SiS (Cmc2₁) by r2SCAN+rVV10 shifted to the HSE06 gap => refractive index at 589 nm (along a) 2.68, refractive index at 589 nm (along b) 2.53, refractive index at 589 nm (along c) 2.04
SnGeSe₂ (P2₁/m) by r2SCAN+rVV10 => electrons per atom (filled shells, Se 4p) 4.4, band centre from the valence band top (filled shells, Se 4p) -3.08 eV
SnF₃ (P-1) by r2SCAN+rVV10 => energy above hull 39 meV/atom, cohesive energy 4.14 eV/atom, density 5.01 g/cm³, formation energy with spin-orbit coupling -2.598 eV/atom
Ba₂RhRuO₆ (C2/m) by r²SCAN => mean Bader basin volume (Ba) 21.9 Å³, mean Bader basin volume (Rh) 11.2 Å³, mean Bader basin volume (Ru) 9.9 Å³, mean Bader basin volume (O) 12.1 Å³
RbLi(BH₄)₂ (Cmc2₁) by r2SCAN shifted to the HSE06 gap => refractive index at long wavelengths 1.56, electronic permittivity 2.44, refractive index at 589 nm 1.58, birefringence at long wavelengths 0.011, birefringence at 589 nm 0.012, Abbe number 50
CsCeGeSe₄ (P2₁) by r2SCAN+rVV10 => formation energy -1.38 eV per atom
MnSbTe (P2₁/c) by r2SCAN+rVV10 => quadrupole coupling size (Sb) 536 MHz, highest NQR line (Sb) 160 MHz, field gradient Vzz (Te) 28.2 ×10²¹ V/m², field gradient's asymmetry (Te) 0.26
Tl₂B₂S₅ (Cmcm) by r2SCAN+rVV10 => formation energy -0.49 eV per atom
C₁₄H₁₀F₄N₂O₄ (P-1) by r2SCAN+rVV10 => nearest neighbours (H–O) 1.03 Å, nearest neighbours (C–H) 1.08 Å, nearest neighbours (C–O) 1.22 Å, nearest neighbours (C–F) 1.32 Å, nearest neighbours (C–N) 1.33 Å, nearest neighbours (C–C) 1.38 Å
rhombohedral SnTe by r2SCAN+rVV10 => shear modulus 24.4 GPa, Young's modulus 60.0 GPa, Poisson ratio 0.23, density 6.40 g/cm³, hydrostatic bulk modulus 35.9 GPa, universal anisotropy index 2.7 [experiment: SnTe (Fm-3m): shear modulus 20.8 GPa (isotropic average of measured elastic constants), Young's modulus 51.2 GPa (ultrasonic pulse echo), Poisson's ratio 0.3 (ultrasonic pulse echo), density 6.15 g/cm³ (solid at the melting point); SnTe (cubic, Fm-3m): bulk modulus 45.7 GPa (single crystal, 80 K, from single-crystal elastic constants)]
BaLaMg₂Ru (P4/mmm) by r²SCAN => absorption of a small sphere in water (400 to 700 nm) 23 μm²/μm³, absorption of a small sphere in water (700 to 1350 nm) 12 μm²/μm³
CaCu₂Si (R3m) by r²SCAN => interband ε2 (3 eV) 6.7, interband ε2 (5 eV) 6.5
Zr2FeAg (P4/mmm) by r²SCAN => reflectance (450 nm) 47 %, reflectance (550 nm) 51 %, reflectance (633 nm) 51 %, reflectance (650 nm) 50 %
TbNi2Sb2 (P4/nmm) by r²SCAN => mean Bader charge (Tb) 1.63 e, mean Bader charge (Ni) -0.47 e, mean Bader charge (Sb) -0.35 e
Rh4Zn2InSn (P4/mmm) by r²SCAN => field gradient Vzz (Rh) 1.12 ×10²¹ V/m², field gradient's asymmetry (Rh) 0.90, field gradient Vzz (In) -0.36 ×10²¹ V/m², field gradient's asymmetry (In) 0.00, quadrupole coupling size (In) 6.70 MHz, highest NQR line (In) 1.12 MHz
CaY₂Po₄ (P2/m) by r2SCAN+rVV10 => energy above hull 14 meV/atom, cohesive energy 4.37 eV/atom, density 6.87 g/cm³, formation energy with spin-orbit coupling -1.300 eV/atom
YSc₂P₃ (P-3m1) by r²SCAN => field gradient Vzz (Y) 0.01 ×10²¹ V/m², field gradient Vzz (Sc) 0.03 ×10²¹ V/m²
ScHfZr₂N₄ (P2/m) by r²SCAN => elastic constant (C46) 27.3 GPa
Ca₂YCu₄Ge₄ (Immm) by r²SCAN => interband ε2 (0.5 eV) 44, interband ε2 (0.75 eV) 33, interband ε2 (1 eV) 21, interband ε2 (1.25 eV) 17, interband ε2 (1.5 eV) 14, interband ε2 (2 eV) 12
Er₂TeSe₂ (Immm) by r2SCAN+rVV10 shifted to the HSE06 gap => refractive index at 589 nm (along a) 3.09, refractive index at 589 nm (along b) 2.77, refractive index at 589 nm (along c) 2.95
Na₂BeGeSe₄ (I-4) by r2SCAN + SOC => valence spin splitting 10 meV, valence spin splitting coefficient α 0.17 eV Å, conduction spin splitting 0.00 meV, conduction spin splitting coefficient α 0.06 eV Å
CaMn3Ga4O12 (Im-3) by r2SCAN+U => field gradient's asymmetry (Ga) 0.00, quadrupole coupling size (Ga) 1.19 MHz, highest NQR line (Ga) 0.597 MHz, field gradient Vzz (O) -5.57 ×10²¹ V/m², field gradient's asymmetry (O) 0.04, quadrupole coupling size (O) 3.45 MHz
RhCuSb6 (C2/m), 121Sb Mössbauer spectrum by r2SCAN+rVV10 => mean isomer shift against InSb -1.33 mm/s
Cs2PbI2Br2 (I4/mmm) by r2SCAN+rVV10 shifted to the HSE06 gap => refractive index at long wavelengths 1.98, electronic permittivity 3.90, refractive index at 589 nm 2.10, birefringence at long wavelengths 0.026, birefringence at 589 nm 0.009, onset of direct absorption at 1 per μm 2.67 eV
Cs2LiUCl6 (Fm-3m) by HSE => sizes of the largest moments within atomic spheres (U) 2.71 μB
Pd₅Pt₅Zn₂ (C2/m) by r²SCAN => volume 14.8 Å³ per atom
Rb₂CdGaSb₂ (Ibam) by r2SCAN+rVV10 => plasma frequency 2.45 eV, rms Fermi velocity 8.61 ×10⁵ m/s, resistivity times mean free path 70.8 ×10⁻¹⁶ Ω m², lowest plasma frequency 0.09 eV, highest plasma frequency 3.33 eV, resistivity times mean free path along best axis 37.8 ×10⁻¹⁶ Ω m²
C₁₅H₁₈N₂O (P1) by r2SCAN+rVV10 => electron density of states mass 2.9 m_e, effective density of conduction states at 300 K 1.3e+20 per cm³, distance to the next conduction band 0.26 eV, hole mass 5.6 m_e, hole density of states mass 7.2 m_e, effective density of valence states at 300 K 4.8e+20 per cm³
Ca₃Au₃Al₈ (C2/m) by r²SCAN => interband ε2 (0.5 eV) 54, interband ε2 (0.75 eV) 37, interband ε2 (1 eV) 35, interband ε2 (1.25 eV) 31, interband ε2 (1.5 eV) 30, interband ε2 (2 eV) 25
Sc₆RhAl₂ (P-62m) by r²SCAN => wavelength (dip in reflectance) 430 nm, reflectance (dip in reflectance) 39 %
kappa-Hf₉Mo₄As by r²SCAN => theoretical band gap 0.00 eV
Zr₂Ni₃Ga (P6₃/mmc) by r²SCAN => quadrupole coupling size (Ni) 2.84 MHz, highest NQR line (Ni) 1.56 MHz, field gradient Vzz (Ga) -0.77 ×10²¹ V/m², field gradient's asymmetry (Ga) 0.00, quadrupole coupling size (Ga) 3.20 MHz, highest NQR line (Ga) 1.60 MHz